DFT results

Calculations on L12 PtCu3 (+3% [110] uniaxial strain) with HSE06 yield a volume per atom of 12.9 Å³/atom.
Calculations on cubic LiMn3C (Pm-3m) with PBEsol yield a volume per atom of 10.9 Å³/atom.
With PBEsol, we obtain for tetragonal Nb4Ru4CN3 (I4mm) a volume per atom of 11.8 Å³/atom.
Calculations on monoclinic FeSbO4 (C2) with PBEsol yield a calculated bandgap of 1.23 eV.
Calculations on B2 InTe (at p = 3 GPa) with SCAN yield a volume per atom of 26.3 Å³/atom. In experiments on InTe (Fm-3m) at ambient pressure, the volume is 29.22 Å³/atom (diffraction).
Calculations on triclinic C18H12N6NiS4 (P-1) (at p = 4 GPa) with r2SCAN+D3(BJ) yield a volume per atom of 10.5 Å³/atom. When C18H12N6NiS4 (P-1) at ambient pressure is measured, the volume is 12.44 Å³/atom (100 K, diffraction).
Calculations on rhombohedral Ge2AlTaO6 (R-3) (R-3 ordering, 100% unlike pairs) with GAM yield a hole effective mass m_h* harmonically averaged over directions of 0.634 m_e.
With r2SCAN, we obtain for Nb2RuTi3 (P63/mmc) an elastic tensor component C33 of 280.6 GPa, an elastic tensor component C44 of 64.26 GPa, a Poisson's ratio (Hill) of 0.314, a polycrystalline longitudinal elastic wave velocity v_l of 6.089 km/s, a S-wave velocity of the polycrystalline material of 3.170 km/s and a Debye temperature (elastic) of 413.1 K.
With HSE06, we obtain for tetragonal URh2Ge2 (I4/mmm) (+1.6% [100] uniaxial strain) a net magnetization of 0.00 Bohr magnetons per atom.
Calculations on monoclinic NaRuO3 (P21/c) with PBEsol (remark: without LO-TO splitting) yield a top zone-centre optical mode of 915 1/cm.
Calculations on coesite (SiO2) (C2/c) with MACE-MPA-0 (machine-learned potential) yield a formation energy from the elements of -2.94 eV per atom. Experiment gives SiO2 (C2/c) a formation enthalpy of -906.31 kJ/mol (coesite, 298 K).
With rev-vdW-DF2, we obtain for CuN2 (R-3m) a minimum optical phonon frequency ω_min at the Γ point (imaginary modes negative) of 334.5 1/cm.
Calculations on monoclinic BaHfAsPO8 (Cm) ((100) biaxial strain, ε_∥ = +2.4%, ε_⊥ = 0) with r2SCAN yield an electron effective mass m* of 0.71 m_e.
Calculations on C8H26Al2N4 (P-1) with mBEEF yield an electron effective mass m* of 1.16 m_e.
Calculations on HfPd6Sn (P4/mmm) with PET-OMat-S (machine-learned potential) yield a volume per atom of 16.3 Å³/atom.
With MACE-MPA-0 (machine-learned potential), we obtain for Pd7In (I4/mmm) (at 7.5 GPa) a volume per atom of 15.3 Å³/atom.
With HSE06, we obtain for Hf2Co2Ag (P4/mbm) an electronic DOS in a window of about ±0.2 eV centered on the Fermi energy of 0.504 states/eV per atom, a G_Hill of 73.36 GPa, a Hill Young's modulus E_H of 189.6 GPa, an elastic tensor component C11 of 228.4 GPa, an elastic tensor component C12 of 135.3 GPa and an elastic tensor component C13 of 87.69 GPa.
Calculations on tetragonal Pd5Cu4 (I4/mmm) with LDA yield an electronic DOS in a window of about ±0.2 eV centered on the Fermi energy of 0.779 states/eV per atom.
Calculations on hexagonal GdH3 (P63/mmc) (+2% (0001) biaxial strain) with PBEsol yield an ε_zz (z normal to the (0001) plane) of -0.418 %.
Calculations on trigonal VSn3S7Se (P3m1) with sX-LDA yield a calculated bandgap of 0.00 eV.
With PBEsol, we obtain for La4As2SbBi (P2/m) (+2.4% uniaxial strain along [100], other dimensions held) a calculated bandgap of 0.00 eV.
With PET-OMAD-S (machine-learned potential), we obtain for SrAg2S2 (P-3m1) (remark: without LO-TO splitting) a top zone-centre optical mode of 261 1/cm.
With r2SCAN, we obtain for tetragonal Sc5Pt4Sn (P4/mmm) (+0.8% [100] uniaxial strain) (remark: doubtful: the k-mesh, or the interpolation on it, may be too coarse) a unit cell dimension c of 17.62 Å, a shortest Sc nearest-neighbour distance of 2.838 Å and a mean strain normal to the load axis of -0.330 %.
With r2SCAN, we obtain for tetragonal Mg2SnSiN4 (I-42m) (at p = 3 GPa) a volume per atom of 11.8 Å³/atom.
With PET-OMAD-S+D3(BJ) (machine-learned potential), we obtain for YScInN3 (Imm2) (remark: without LO-TO splitting) a top zone-centre optical mode of 551 1/cm.
With PBEsol, we obtain for orthorhombic MgGa2SnN4 (Pmm2) (-1.2% [010] uniaxial strain) a volume per atom of 12.6 Å³/atom.
With PBEsol, we obtain for orthorhombic Zr3CP (Cmcm) a bulk elastic modulus of 171 GPa.
Calculations on orthorhombic ZrPdSi (Pnma) with PET-MAD-S 1.6+D3(BJ) (machine-learned potential) yield a volume per atom of 16.2 Å³/atom.
Calculations on rhombohedral InTlF6 (R-3) with revTPSS (remark: doubtful) yield a hole effective mass m_h* harmonically averaged over directions of 2.202 m_e.
With PBEsol, we obtain for monoclinic SnZn5Se3TeS2 (Cm) an average distance from the Zn site to its 6 nearest neighbors of 2.746 Å.
Calculations on orthorhombic CsRb3Mn2Sb4 (Amm2) with PBEsol yield a formation energy from the elements of -0.18 eV per atom.
Calculations on orthorhombic ScFeC2 (Amm2) (in the ErFeC2 lattice) with LDA+U yield an electronic DOS in a window of about ±0.2 eV centered on the Fermi energy of 0.755 states/eV per atom, an average band velocity magnitude at E_F of 2.096 10⁵ m/s, a spin polarization around the Fermi energy of -5.00 % and a maximum local spin moment of 0.293 μ_B.